Calculated properties

Calculations on the Cs6SeI4 (11-20) surface (No. 167) with r2SCAN+rVV10 yield a valence band maximum below the vacuum level of 3.62 eV.
Calculations on PdZrF6 (No. 148) with the spin-polarised Bethe-Salpeter equation (on G0W0's levels from HSE06) yield a lowest d–d excitation energy from the Bethe–Salpeter equation of 0.91 eV.
With DFT-r2SCAN, we obtain for the Mg2AgAl (100) surface (No. 63) (slab: large) a r²SCAN adsorption energy of F of -2.369 eV.
Calculations on FeCo3Ga4 (No. 123) with DFT-r2SCAN yield a B0 of 159 GPa.
Calculations on ordered Hg0.8Cd0.2Se (No. 119) with DFT (LDA) yield an enthalpy of formation of -0.25 eV/atom.
Calculations on a neutral Zn vacancy in CsLaZnTe3 (Cmcm) with r2SCAN+rVV10 yield a ΔM_tot per vacancy of 0.00 μB.
Calculations on the Ta3Al (310) surface (No. 223) with r2SCAN+rVV10 yield an E_surf of 2.76 J m-2.
Calculations on the Cu2CdSiTeS3 (010) surface (No. 8) with the study of adsorption in HSE06 (starting from r2SCAN's structures) (remark: at this coverage) yield an energy of hydrogen adsorption with the Heyd–Scuseria–Ernzerhof (HSE06) functional of 0.83 eV.
Calculations on the cubic niobium carbide (100) surface (slab: large) with DFT-r2SCAN yield a r²SCAN adsorption energy of H of 0.275 eV.
Calculations on Rb2VO3 (No. 64) with r2SCAN+U yield an average volume per atom of 19.5 Å3/atom.
Calculations on HfAu2 (I4/mmm) with DFT-r2SCAN yield an average volume per atom of 18.4 Å3/atom.
Calculations on an interstitial H atom (H_i) in Ti3SiN2 (No. 194) with DFT-r2SCAN yield an Eb of one added H atom of -0.69 eV, a ΔV_rel(H_i) of 1.7 Å³ and a total magnetic moment of the cell with one extra H atom relative to the pristine cell of 0.00 μB.
Calculations on ordered Cu2Hg0.6Zn0.4GeS4 (No. 5) with DFT-r2SCAN yield a modulus of rigidity of 32 GPa and a Young's modulus of 85 GPa.
With DFT-r2SCAN, we obtain for Cu2Al3 (P-3m1) a B0 of 118 GPa.
With HSEsol, we obtain for Lu2Sn2O7 (Fd-3m) an enthalpy of formation of -2.72 eV/atom.
With DFT-HSE06, we obtain for Ag2CdSiTe2S2 (No. 5) a theoretical minimum direct band gap of 1.64 eV.
With DFT-r2SCAN, we obtain for Gd2Mn3Cu9P7 (No. 174) an average volume per atom of 14.2 Å3/atom. In experiments on it, the volume is 14.43 Å³/atom (173 K, diffraction).
Calculations on Re2N (No. 194) with DFT-PBEsol yield a magnetic moment per atom of 0.00 μB per atom.
With r2SCAN+rVV10, we obtain for MnIn24Si11S36 (P1) an average volume per atom of 24.9 Å3/atom.
Calculations on an interstitial Ni atom (Ni_i) in γ-tantalum oxynitride with r2SCAN, against HSE06's band edges yield a donor ionisation energy (EC − ED) of 1.00 eV and a deepest defect transition level, from the nearer of the VBM and CBM of 1.55 eV.
Calculations on the Ti3V (011) surface (No. 71) with DFT-r2SCAN yield an E_surf of 1.89 J m-2.
With DFT-r2SCAN, we obtain for Ag5Sn2 (No. 12) an average volume per atom of 19.9 Å3/atom.
With DFT-r2SCAN, we obtain for SrNi2Ga2 (I4/mmm) a weighted surface energy γ̄ (Wulff shape) of 1.00 J m-2, a Wulff area fraction of the main facet family of 38 %, a degree of flatness of the equilibrium particle shape of 1.146, an elongation of the Wulff shape of 1, a Wulff crystal sphericity of 0.95 and an energy of formation for a particle 5 nanometres in size of -0.252 eV/atom.
With DFT-PBEsol, we obtain for Cs3CdTe3 (No. 12) an average volume per atom of 43.1 Å3/atom.
Calculations on Fe8Co2Ga (C2/m) with DFT-r2SCAN yield an elongation of the Wulff shape of 1.029, a degree of flatness of the equilibrium particle shape of 1.03, a weighted surface energy γ̄ (Wulff shape) of 2.37 J m-2, an energy of formation for a particle 5 nanometres in size of 0.125 eV/atom and a Wulff crystal sphericity of 0.96.
With r2SCAN+rVV10, we obtain for Cs2PrF5 (No. 62) a modulus of rigidity of 16 GPa and a Young's modulus of 42 GPa.
Calculations on a vacancy on the Ba sublattice (VBa) in Ba3Sr4O7 (No. 71) with the study of a defect in DD-RSH-CAM (with r2SCAN's lattice and size correction) yield a defect acceptor level above the VBM (DD-RSH-CAM) of 1.40 eV and a min(ET − EV, EC − ET) for the deepest defect level in DD-RSH-CAM of 1.93 eV.
With the study of a defect (r2SCAN+rVV10, against HSE06's band edges), we obtain for a Li atom occupying a Mg lattice site (LiMg) in ordered Mg0.5Hg0.5Se0.5S0.5 (No. 160) a defect formation energy for a midgap Fermi level, minimized over the allowed atomic chemical potentials of -0.21 eV.
Calculations on Y2FeAl8 (No. 123) with DFT-r2SCAN yield an enthalpy of formation of -0.38 eV/atom.
With DFT-PBEsol, we obtain for YCoGa (Pnma) a B0 of 107 GPa.
Calculations on ordered Ta0.5Nb0.5O2 (No. 80) with DFT-HSE06 yield a theoretical minimum direct band gap of 1.50 eV.
With HSE06+D3, we obtain for Al4SnSb2Te (No. 121) a magnetic moment per atom of 0.00 μB per atom.